## tetragonal Mn3La2K2O10 in I4/mmm, tetragonal
DFT (r2SCAN) results
theoretical band gap on the k-point mesh, which may exceed the true gap (0 if below 0.1 eV): 0.00 eV

## hexagonal Ta5N6 in P6_3/mcm, hexagonal, +3% equibiaxial strain in (10-10)
DFT (PBEsol) results
near-Fermi-level density of states (DOS, window half-width ≈ 0.4 eV): 0.283 states/eV per atom
strain-induced change in total energy: 35.91 meV atom⁻¹
mean in-plane stress σ_∥ (positive = tensile): 17.16 GPa

## orthorhombic Al2ScYN4 in Pmm2, orthorhombic
DFT (PBEsol) results
effective mass of electrons: 0.35 m₀

## rhombohedral ordered Zr0.5Ti0.5Ge in R-3m, rhombohedral, +1.6% axial strain in the [0001] direction
DFT (PBE) results
mean atomic volume: 19.1 Å³/atom

## tetragonal ordered Cd0.25Hg0.75I2 in P-42m, tetragonal
PET-OMat-S+D3(BJ) (machine-learned potential) results
c44: 7.58 GPa

## NbW2IrO8 in Cmmm
DFT (LDA) results
remark: doubtful: it includes the strain energy of another functional's geometry
formation energy from the elements: -2.17 eV per atom

## hexagonal tungsten mononitride in P-6m2, hexagonal, pressurized to 10 GPa
DFT (PBE) results
theoretical band-gap energy: 0.00 eV

## orthorhombic ordered Hf0.25Ti0.75O2 in Cmmm, orthorhombic, -0.75% equibiaxial strain in (010)
DFT (PBEsol) results
mean atomic volume: 10.7 Å³/atom

## ZrTiSi2O8 in Pm
DFT (PBEsol) results
theoretical band-gap energy: 4.20 eV

## tetragonal Ru2MoTi in P4/mmm, tetragonal
PET-OMat-S (machine-learned potential) results
remark: without LO-TO splitting
top zone-centre optical mode: 282 1/cm

## orthorhombic Re3B in Cmcm, orthorhombic, -1.5% equibiaxial strain in (001)
DFT (r2SCAN) results
maximum distance from B to its first-shell neighbors: 2.220 Å
strain component in the direction normal to (001): 1.669 %

## NaMgF3 in Pnma, +3% uniaxial strain along [100]
DFT (PBE) results
theoretical direct gap E_g,dir: 6.935 eV

## zinc-blende InAs in F-43m
r2SCAN+D4 results
remark: without LO-TO splitting
top zone-centre optical mode: 213 1/cm
lab value: highest zone-centre phonon = 214.8 cm⁻¹

## orthorhombic CrGd2SbO7 in Imma, orthorhombic
PBE+U results
largest local magnetic moment (spin contribution): 6.840 μ_B

## WMoS4 in R3m, -1.5% uniaxial strain along [1-100]
PBE+D3(BJ) results
mean atomic volume: 17.1 Å³/atom

## hexagonal Co3Ti3GeSi2 in P-62m, hexagonal
rVV10 results
near-Fermi-level density of states (DOS, window half-width ≈ 0.2 eV): 0.782 states/eV per atom

## cubic ZnMgAl4O8 in F-43m, cubic, -1% equibiaxial strain in (111)
DFT (PBE) results
remark: doubtful
directionally averaged hole effective mass (harmonic mean): 1.072 m₀

## Na6SbBi in P-6m2, +2% uniaxial strain along [0001]
DFT (LDA) results
softest optical mode frequency at q = 0 (negative if unstable): 40.42 1/cm

## monoclinic AlInScN3 in Cm, monoclinic, -3.6% equibiaxial strain in (001)
DFT (PBE) results
remark: doubtful
directionally averaged hole effective mass (harmonic mean): 0.830 m₀

## WSSe in P-3m1
PET-MAD-S 1.6 (machine-learned potential) results
remark: doubtful: it includes the strain energy of another functional's geometry
formation energy from the elements: -0.75 eV per atom

## trigonal Cd4SSe2Te in P3m1, trigonal, -2% equibiaxial strain in (0001)
DFT (PBEsol) results
mean atomic volume: 28.1 Å³/atom

## rhombohedral BiLiCl6 in R-3, rhombohedral, -1% axial strain in the [0001] direction
DFT (r2SCAN) results
theoretical band-gap energy: 0.98 eV

## 2H delafossite copper gallium oxide
DFT (LDA) results
effective mass of electrons: 0.49 m₀

## SrMgCuBi2 in P3m1
LAK results
near-Fermi-level density of states (DOS, window half-width ≈ 0.2 eV): 0.470 states/eV per atom